First-principles data

We ran DFT (r2SCAN) on Hf2Mn3Ni intermetallic in R-3m, rhombohedral and found that its bulk modulus B is 113 GPa.

We ran r²SCAN+rVV10 on Ti2SnO6 (titanium tin oxide) in P4_2/mnm, tetragonal (remark: without LO-TO splitting) and found that its ω_max(Γ) is 801 1/cm.

We ran DFT (r2SCAN) on K2Ta3Cl9 (potassium tantalum chloride) in C2/m, monoclinic and found that its net magnetic moment μ is 0.00 μB/atom.

We ran DFT (r2SCAN) on Ca2RhPtP2 (calcium rhodium platinum phosphide) in Pmc2_1, orthorhombic and found that its net magnetic moment μ is 0.00 μB/atom.

We ran DFT (r2SCAN) on spinel Lu2MnSe4 and found that its computed electronic band gap is 1.67 eV.

When the (331) surface of NbMnCo4 in F-43m is calculated with DFT (r2SCAN), the E_surf is 2.67 J m⁻².

Measurements on SnS (Pnma) find a thermal conductivity of 2.42 W/(m K) (single crystal, 300 K, light flash and DSC). We ran Boltzmann equation in the hybrid HSE06+D3 on SnS in Pnma (temperature: 300) and found that its orientationally averaged κph at T = 300 K from the BTE with HSE06 force constants is 2.79 W/mK, its lowest directional lattice thermal conductivity at 300 K from the Boltzmann transport equation with HSE06 is 1.94 W/mK, its lattice thermal conductivity anisotropy ratio κ_max/κ_min at 300 K (BTE, HSE06) is 2.20, its HSE06-BTE average phonon linewidth normalized by frequency at 300 K is 2.22 % and its relative coherence contribution to the lattice thermal conductivity at 300 K (BTE, HSE06) is 4.80 %.

We ran r²SCAN, for the best-conducting or the mean polarisation on HfZr5N6 (hafnium zirconium nitride) in C2/m, monoclinic and found that its lowest plasmon energy for the electric field along the most conductive direction or averaged over directions is 3.30 eV.

When Zr3N4 (zirconium nitride) in Pnma, orthorhombic is calculated with AMSET (on r²SCAN's bands), the μn (photodiode) is 29.2 cm² V⁻¹ s⁻¹ and the mobility μp of holes in the photodiode material is 68.4 cm² V⁻¹ s⁻¹.

We ran r²SCAN+DMFT at 600 K with a fixed double counting on Ti4MoCo3 in P4/mmm (double counting: fixed, bands: r2scan, kelvin: 600) (remark: with mostly assumed scattering) and found that its κel (DMFT, PM phase, T = 600 K) is 25.7 W/mK.

We ran HSEsol on CuCd2GaTe4 (copper cadmium gallium telluride) in I-42m, tetragonal and found that its computed min. direct gap is 1.34 eV, its computed band gap including spin-orbit coupling is 1.06 eV, its mass density is 5.97 g cm⁻³ and its energy relative to competing phases is 21 meV atom⁻¹.

When stannite Ag2CdGeSe4 in I-42m is calculated with hybrid DFT (HSE06), the volume is 26.6 Å^3/atom.

We ran r²SCAN+U on CrNbO4 in I41md and found that its net magnetic moment μ is 0.00 μB/atom.

We ran DFT (r2SCAN) on LiLa2Ni4Ge3 (lithium lanthanum nickel germanide) in P-4m2, tetragonal and found that its mass density is 7.23 g cm⁻³, its energy relative to competing phases is 5 meV atom⁻¹, its cohesive energy of the solid is 4.56 eV atom⁻¹ and its DOS at the Fermi level is 0.71 per eV per atom.

We ran r²SCAN+U on NiTeO3 in Pnma, orthorhombic (temperature: 600) and found that its 4-phonon to total scattering rate ratio τ_4ph⁻¹/τ_tot⁻¹ for heat-carrying modes (phonon BTE, r2SCAN+U, 600 K) is 8.9 % and its r2SCAN+U BTE phonon MFP at 50% thermal conductivity accumulation at 600 K is 11.6 nm.

We ran DFT (r2SCAN) on HfZrTi2As2 (hafnium zirconium titanium arsenide) in I4mm, tetragonal and found that its bandwidth of hyperbolic dispersion is 0.00 eV, its chroma C* is 2, its perceptual lightness L* is 76.2, its color coordinate a* is 1, its CIE 1976 colour parameter b* is 1 and its minimum plasma frequency over polarization directions is 2.10 eV.

When La3SmCr4O12 (lanthanum samarium chromium oxide) in Pm, monoclinic is calculated with derived from Berry phases under strain for piezoelectricity (r²SCAN+U, with HSE06's ε∞), the thin-film sensor figure of merit (FOM) under substrate clamping is 0.9 GV/m.

When La2Y2Rh3 in I213 is calculated with DFT (r2SCAN), the net magnetic moment μ is 0.00 μB/atom.

We ran DFT (r2SCAN) on TbScGe (terbium scandium germanide) in I4/mmm, tetragonal and found that its volume is 23.3 Å^3/atom.

Experiment gives Sr5Nb4O15 (P-3c1) an optical gap of 4.04 eV (at an unstated temperature, from the onset of diffuse reflectance, on a powder). When Sr5Nb4O15 (strontium niobium oxide) in P-3c1, trigonal is calculated with hybrid DFT (HSE06), the computed electronic band gap is 4.39 eV.

When Sr3Ge2B6O16 in P-1, triclinic is calculated with DFT (r2SCAN), the net magnetic moment μ is 0.00 μB/atom.

Measurements on LiAlSi2O6 (C2/c) find a density of 3.184 g/cm³ (α-spodumene). We ran DFT (r2SCAN) on spodumene (LiAlSi2O6) and found that its mass density is 3.17 g cm⁻³, its energy relative to competing phases is 7 meV atom⁻¹ and its cohesive energy of the solid is 6.18 eV atom⁻¹.

We ran DFT (r2SCAN) on Sr2P6O17 in P21 (remark: without LO-TO splitting) and found that its ω_max(Γ) is 1340 1/cm.

We ran HSE06+D3 on IrTe6I3 in R-3c, rhombohedral and found that its computed min. direct gap is 1.28 eV, its mass density is 7.01 g cm⁻³ and its energy relative to competing phases is -5 meV atom⁻¹.

We ran hybrid DFT (HSE06) on SnSi3O8 in P3221 and found that its computed electronic band gap is 5.56 eV.

When a (11-20) slab of InAlS3 (indium aluminum sulfide) in P6_1, hexagonal is calculated with r²SCAN+rVV10, the E_surf is 0.62 J m⁻².

We ran Boltzmann equation in the hybrid HSE06 on Sc6MoO12 (scandium molybdenum oxide) in R-3, rhombohedral and found that its relative coherence contribution to the lattice thermal conductivity at 300 K (BTE, HSE06) is 22.04 %, its lattice thermal conductivity anisotropy ratio κ_max/κ_min at 300 K (BTE, HSE06) is 1.41, its lowest directional lattice thermal conductivity at 300 K from the Boltzmann transport equation with HSE06 is 3.87 W/mK, its mode-averaged phonon linewidth normalized by frequency at 300 K with the HSE06 hybrid functional is 3.9 % and its orientationally averaged κph at T = 300 K from the BTE with HSE06 force constants is 4.40 W/mK.

When La3Au3Bi4 in I-43d is calculated with DFT (r2SCAN), the volume is 28.1 Å^3/atom.

We ran DFT (r2SCAN) on GaAlN2 (gallium aluminum nitride) in P3m1, trigonal and found that its lattice thermal conductivity along the a axis at 300 K from the Boltzmann transport equation with r2SCAN is 212.93 W/mK, its lattice thermal conductivity along the b axis at 300 K (BTE, r2SCAN) is 212.93 W/mK, its κL along c at 300 K (r2SCAN-BTE) is 132.81 W/mK, its mean free path above which phonons carry half of the heat at 300 K (Boltzmann transport, r²SCAN) is 527.8 nm, its mean κ_lat at 300 K with no phonon–isotope scattering (r2SCAN phonon BTE) is 199.67 W/mK and its 4ph scattering rate Γ_4ph normalised by the total rate for heat-carrying modes at 300 K (BTE with r2SCAN force constants) is 2.7 %.

We ran isotropic Eliashberg theory in r²SCAN on Ti8C2N3 in C2/m, monoclinic and found that its r2SCAN-based critical temperature within the isotropic Migdal–Eliashberg formalism is 0.2 K.

In the lab, VO2 (monoclinic M1, P21/c) shows a band gap of 0.7 eV (approximate, insulating phase below 68 C). When VO2 (vanadium oxide) in C2, monoclinic is calculated with hybrid DFT (HSE06), the computed electronic band gap is 1.79 eV.

When NaHf2ZrN4 (sodium hafnium zirconium nitride) in R3m, rhombohedral is calculated with DFT (r2SCAN), the shear elastic modulus is 107 GPa and the elastic modulus is 263 GPa.